Simulation summary

PBEsol run on MgO, -2.4% biaxial strain parallel to (001) finished: calculated band gap = 4.9 eV; vs experiment: unstrained MgO (Fm-3m): band gap = 7.8 eV
GW (G₀W₀@PBE) run on YScIn2N4 (P4mm) finished: calculated band gap = 1.3 eV
r2SCAN run on rhombohedral LaAlO3, +1% biaxial strain parallel to (0001) finished: calculated band gap = 4.6 eV; vs experiment: unstrained LaAlO3 (perovskite, R-3c): band gap = 5.6 eV
PBEsol run on ScInN2 (R3m) finished: calculated band gap = 1.3 eV